Task: estimate the GFN1-xTB (tight binding) result for SnSi<sub>4</sub> (R3m, no. 160) (-1.2% equibiaxial strain in (0001)).
Answer: atomic volume 23.3 Å^3/atom

Q: What does DFT-PBEsol give for half-Heusler ErNiSb?
A: The a-axis lattice constant is 6.257 Å, the mass per unit volume is 9.428 g/cm³, the mean nearest-neighbor separation is 2.709 Å, the distance from erbium to the closest atom in its first coordination shell is 2.709 Å and the maximum first-shell bond length around erbium is 2.709 Å.
In experiments on it, a = 6.271 Å (diffraction).

Q: What does PBEsol+D3 give for SnSSe (P3m1, no. 156) (+0.8% equibiaxial strain in (0001))?
A: The harmonic average of the effective mass of holes over crystal directions is 0.691 mₑ.

Task: estimate the PBE+D3 result for CaMgGe (F-43m) (-1% biaxial strain in the (111) plane).
Answer: strain energy 1.357 meV per atom and average in-plane stress (σ<sub>xx</sub> + σ<sub>yy</sub>)/2 (tensile > 0) -0.882 GPa

Task: estimate the DFT-r2SCAN result for an ultrathin sheet of Mn<sub>2</sub>FeO<sub>6</sub> (remark: not the ground state; doubtful).
Answer: vacuum work function 7.18 eV

Task: estimate the DFT-r2SCAN result for InGaSe<sub>3</sub> (C2/m, no. 12).
Answer: avg. 1NN shell distance (Se site) 2.618 Å

Task: estimate the RPBE result for Fe<sub>3</sub>Co<sub>2</sub>Mn<sub>7</sub> (P-4m2, no. 115).
Answer: calculated bandgap energy 0.00 eV

Q: What does SevenNet-0 (machine-learned potential) give for Zr<sub>2</sub>CN (R-3m, no. 166) ((0001) plane strained biaxially by +1.5%, remaining dimensions unchanged)?
A: The strain energy is 9.356 meV per atom and the average in-plane stress (σ<sub>xx</sub> + σ<sub>yy</sub>)/2 (tensile > 0) is 7.594 GPa.

Q: What does MS2 give for PtCoSi<sub>4</sub> (R-3m, no. 166) (remark: doubtful: it includes the strain energy of another functional's geometry)?
A: The heat of formation is -0.30 eV/atom.

Q: What does DFT-PBEsol give for Hf<sub>9</sub>W<sub>4</sub>S (P6<sub>3</sub>/mmc, no. 194) (-1% equibiaxial strain in (0001))?
A: The calculated bandgap energy is 0.00 eV.

Task: estimate the MACE-MPA-0 (machine-learned potential) result for Ni3Ag2CuSn2 (Pm) (+1% biaxial strain in the (010) plane).
Answer: strain energy 1.457 meV per atom and average in-plane stress (σ<sub>xx</sub> + σ<sub>yy</sub>)/2 (tensile > 0) 1.488 GPa

Q: What does DFT-PBE give for KScAu2Al2 (Cm)?
A: The D(E) averaged from about 0.2 eV below to about 0.2 eV above E<sub>F</sub> is 0.611 states/eV per atom.

Task: estimate the GFN1-xTB (tight binding) result for Ti<sub>5</sub>CN<sub>4</sub> (R-3m, no. 166) (+2% equibiaxial strain in (0001)).
Answer: strain energy 10.39 meV per atom and average in-plane stress (σ<sub>xx</sub> + σ<sub>yy</sub>)/2 (tensile > 0) 7.732 GPa

Q: What does PBEsol+U give for CsNiCl<sub>3</sub> (P6<sub>3</sub>/mmc, no. 194) (ε_[0001] = -1.2%, uniaxial)?
A: The total magnetic moment per atom is 0.40 Bohr magnetons per atom.

Task: estimate the Stillinger-Weber (force field) result for Cd<sub>2</sub>Zn<sub>3</sub>S<sub>5</sub> (R3m, no. 160) ((0001) plane strained biaxially by +3.6%, remaining dimensions unchanged).
Answer: strain energy 33.02 meV per atom and average in-plane stress (σ<sub>xx</sub> + σ<sub>yy</sub>)/2 (tensile > 0) 6.354 GPa

Task: estimate the DFT-r2SCAN result for AuLiTe4 (P2/c) (remark: doubtful: it includes the strain energy of another functional's geometry).
Answer: heat of formation -0.30 eV/atom

Q: What does PET-MAD-S 1.6 (machine-learned potential) give for TaTi<sub>2</sub>Al<sub>6</sub> (C222, no. 21)?
A: The atomic volume is 16.4 Å^3/atom.

Q: What does PBE+D3(BJ) give for Al2B2Sb3P (P-6m2)?
A: The heat of formation is 0.64 eV/atom.

Task: estimate the DFT-r2SCAN result for CsCl-type LaAg.
Answer: mass per unit volume 7.381 g/cm³, mean nearest-neighbor separation 3.304 Å, a-axis lattice constant 3.815 Å and ⟨d⟩ from the Ag site to its 8 NNs 3.304 Å
Experiment gives it a = 3.78 Å (CsCl type, 298 K).

Q: What does DFT-HSE06 give for layered hexagonal AlN?
A: The calculated direct band gap is 4.556 eV.
Measurements on AlN (F-43m) find a smallest direct gap of 5.93 eV (film, spectroscopic ellipsometry).

Q: What does MACE-MPA-0 (machine-learned potential) give for Mn<sub>3</sub>Co<sub>3</sub>Ga<sub>2</sub> (R-3m, no. 166)?
A: The heat of formation is -0.11 eV/atom.

Q: What does PBE+U give for Fe3Si2O8 (P21/c)?
A: The largest on-site spin moment is 4.320 Bohr magnetons.

Task: estimate the DFT-PBEsol result for Fe<sub>2</sub>PtPd (Cmmm, no. 65) (pressure: 4 GPa).
Answer: maximum first-shell bond length around iron 2.665 Å and relative volume change -1.795 %

Q: What does PET-OMat-S+D3(BJ) (machine-learned potential) give for Be2PI (P3m1) (on the lattice of Be2AsI)?
A: The G<sub>VRH</sub> is 16.82 GPa, the E<sub>VRH</sub> is 41.79 GPa, the c<sub>11</sub> is 110.0 GPa, the c<sub>12</sub> is 31.67 GPa, the c<sub>13</sub> is 4.99 GPa and the c<sub>33</sub> is 21.12 GPa.